First-principles data

Compound, Symmetry, Case, Method, Remark, Volume [Å³ per atom], measured
Ga₂Sc₂SiO₈, C2/m, -, PBEsol, -, 11.5, -
Y-Pt compound YPt₅, P6/mmm, -, SevenNet-0 (machine-learned potential), -, 18.5, -
Ti-W-Ru-Co compound TiWRuCo, P4mm, -, PET-OMat-S (machine-learned potential), -, 14.0, -
aluminum tantalum niobium oxide Al₂TaNbO₈, Cm, under biaxial strain of +1.5% in the (001) plane, PBE, -, 12.3, -
Se, P3₁21, +1% uniaxial deformation along [112̄0], PET-OMAD-S+D3(BJ) (machine-learned potential), -, 22.4, unstrained Se (P3121): volume = 26.10 Å³/atom (diffraction)
TaMoSeSTe2, P3m1, -, rev-vdW-DF2, -, 22.8, -
Co, I4̄3m, -, MEAM (force field), -, 11.2, Co (Fm-3m): volume = 11.13 Å³/atom (diffraction)
CoPt2Ni3, Cm, -, MACE-MPA-0 (machine-learned potential), -, 12.8, -
CsCl-type RbBr, Pm3̄m, -, PBE, -, 36.9, RbBr (Fm-3m): volume = 40.65 Å³/atom (diffraction)
FeSbO₄, Cmmm, +2.4% uniaxial deformation along [010], r2SCAN, -, 11.3, -
Ti5C2N3, I4/mmm, -, GFN1-xTB (tight binding), -, 9.5, -
Mn-Fe-Co-Ni compound MnFeCo₂Ni₄, Pmm2, under biaxial strain of +1.5% in the (001) plane, MACE-MPA-0 (machine-learned potential), -, 11.4, -
hafnium carbide HfC, R3m, -, PBE, -, 15.9, -
niobium arsenide NbAs, I4₁md, -, rev-vdW-DF2, -, 17.9, volume = 17.39 Å³/atom (diffraction)
tetragonal Fe₂BaAs₂, -, -, PBE, doubtful, 19.8, "volume = 20.43 Å³/atom (293 K, diffraction)"
VNb2TaO8, P2/m, -2% uniaxial strain along [100], PBE, -, 11.5, -
siderite (FeCO₃), -, -, r2SCAN, -, 9.7, volume = 9.75 Å³/atom (diffraction)
NiFe, Cm, -, PET-OMat-S (machine-learned potential), -, 11.2, NiFe (P4/mmm): volume = 11.49 Å³/atom (diffraction)
scandium bismuth iron oxide Sc₂BiFeO₆, Cm, under biaxial strain of +1% in the (001) plane, PBEsol, -, 17.3, -
rhombohedral GeTe, -, -, PBEsol, -, 26.0, GeTe (Fm-3m): volume = 26.81 Å³/atom (diffraction)
AlB2P2As, P3m1, -, MACE-MPA-0 (machine-learned potential), -, 15.0, -
ordered Si₀.₅Ge₀.₅, Ama2, +2% uniaxial deformation along [010], GFN1-xTB (tight binding), -, 23.3, -
rhodium phosphide RhP₄, Immm, -, PBE+D3(BJ), -, 14.6, -
TiZrPbCaO₆, Pm, under biaxial strain of +1% in the (010) plane, MACE-MPA-0+D3(BJ) (machine-learned potential), -, 14.1, -